DFT results

Task: estimate the GGA-PBEsol result for chalcopyrite MgSiP₂.
Answer: calculated lowest direct bandgap 1.247 eV
Measurements on it find a band gap of 2.2 eV.

Task: estimate the GGA-PBE result for a sheet of NbSn₃S₈ (+1% biaxial strain in its plane).
Answer: work function 5.95 eV

Task: estimate the r²SCAN result for ScFe6Ge6 (space group P6/mmm) (no spin) (remark: doubtful).
Answer: density of states N(E) averaged over approximately E_F ± 0.4 eV 1.269 states/eV per atom

Task: estimate the PET-OMat-S (machine-learned potential) result for trigonal MnPtTe₂ (space group P3̄m1).
Answer: B_0 80 GPa

Task: estimate the GGA-PBE result for monoclinic Co₄NiSi₁₀ (space group C2/m).
Answer: shortest Si nearest-neighbour distance 2.297 Å and maximum distance from Si to its first-shell neighbors 2.719 Å

Task: estimate the r²SCAN result for trigonal In₃GaP₄ (space group P3m1) (-1% uniaxial strain along [1-100]).
Answer: average transverse strain 0.251 %

Task: estimate the PET-OMAD-S (machine-learned potential) result for tetragonal CaSnGe₂ (space group P4/mmm).
Answer: formation energy per atom -0.32 eV atom⁻¹

Q: What does GGA-PBEsol give for orthorhombic In₂GaBi₃ (space group C222) (-0.8% biaxial strain in the (100) plane)?
A: The density of states N(E) averaged over approximately E_F ± 0.4 eV is 0.373 states/eV per atom and the mean biaxial stress (tension positive) is -0.555 GPa.

Q: What does GGA-PBEsol give for cubic YZn₃ (space group Fm3̄m) (at 3 GPa)?
A: The density of states N(E) averaged over approximately E_F ± 0.2 eV is 0.266 states/eV per atom and the mean carrier speed at the Fermi energy is 9.149 10⁵ m/s.

Task: estimate the PET-OMAD-S (machine-learned potential) result for hcp Rh (space group P63/mmc) (-0.5% uniaxial strain along [0001]).
Answer: E_strain 0.320 meV per atom and uniaxial stress (tension positive) -1.535 GPa

Task: estimate the MACE-MPA-0 (machine-learned potential) result for trigonal MgCdZn₂S₄ (space group P3m1) (-1.5% uniaxial strain along [0001]).
Answer: cell volume per atom 22.3 Å³ per atom

Q: What does GGA-PBE give for trigonal IrFe₂Ni (space group P3m1)?
A: The density of states N(E) averaged over approximately E_F ± 0.2 eV is 1.402 states/eV per atom, the spin polarisation near the Fermi level is -10.90 % and the highest spin magnetic moment among all atomic sites is 2.672 Bohr magnetons.

Task: estimate the r²SCAN result for cubic perovskite BaTiO₃ (started as Pmmm).
Answer: formation energy per atom -3.40 eV atom⁻¹
In the lab, BaTiO3 (P4mm) shows a formation enthalpy of -1659.8 kJ/mol (298 K).

Task: estimate the PET-OMat-S+D3(BJ) (machine-learned potential) result for hexagonal InGaS₂ (space group P6₃mc).
Answer: Voigt–Reuss–Hill shear modulus 16.31 GPa, VRH Young's modulus 41.80 GPa, C11 81.09 GPa, C12 26.79 GPa, C13 12.29 GPa and C33 42.16 GPa

Task: estimate the MS2 result for InGa4AlN6 (space group P3m1).
Answer: direction-averaged hole mass m_h (harmonic mean) 0.593 mₑ

Q: What does revPBE+D3(BJ)-ATM give for monoclinic Ta₃VO₁₀ (space group Pm) (at 2.5 GPa)?
A: The cell volume per atom is 13.4 Å³ per atom.